First-principles data

We ran PBE on a (100)-oriented PtTiSi2 surface (space group Pmn2_1) (film thickness 4.0 Å) and found that its vacuum work function is 4.56 eV. We ran PBEsol on a (11-20)-oriented Al5PAs3Sb surface (space group R3m) (film thickness 8.1 Å) and found that its ionisation energy is 5.20 eV. When Al3AsSb2 (space group Imm2) is calculated with PBEsol, the atomic volume is 26.9 Å^3/atom. In the lab, In2O3 (Ia-3) shows an electron affinity of 4.45 eV. We ran HSE06@PBE on a (0001)-oriented corundum-type In2O3 surface (film thickness 7.4 Å) and found that its electron affinity (EA) is 4.83 eV. When a (001)-oriented AlGaS3 surface (space group C2/m) (film thickness 20.6 Å) is calculated with PBE, the ionisation energy is 6.51 eV. We ran PBE on a (110) thin film of CdSe (slab thickness of about 8 Å) and found that its vacuum work function is 5.01 eV. Measurements on GaN (F-43m) find a band gap of 3.28 eV. When cubic GaN is calculated with HSE06@PBE, the calculated largest E_g near the Fermi energy is 2.751 eV and the calculated energy gap between occupied and unoccupied states is 2.751 eV. We ran RPBE on a neutral tellurium vacancy (V_Te) in Cu3TeS3Cl (space group Cm) ((11-20) biaxial strain ε = +0.5%, 32-atom cell, relative to the pure elements) (remark: doubtful: it includes the strain energy of another functional's geometry) and found that its formation energy is 1.23 eV. When Ga3InP2Sb2 (space group Cm) is calculated with PBEsol, the density of states within about 0.4 eV of the Fermi energy is 0.045 states/eV per atom and the mixing enthalpy with respect to R3m In2PSb and R3m Ga2PSb is -0.407 meV per atom. When TiWO4 (space group Imm2) is calculated with r2SCAN (remark: doubtful: it includes the strain energy of another functional's geometry), the heat of formation is -2.46 eV atom⁻¹. We ran PBE on a (11-20)-oriented InYN2 surface (space group R-3m) (film thickness 3.4 Å) and found that its ionisation energy is 3.85 eV. We ran PBEsol on neutral interstitial nitrogen (N_i) in WC-type NbN (supercell size: 36 atoms) and found that its density of states within about 0.4 eV of the Fermi energy is 0.182 states/eV per atom.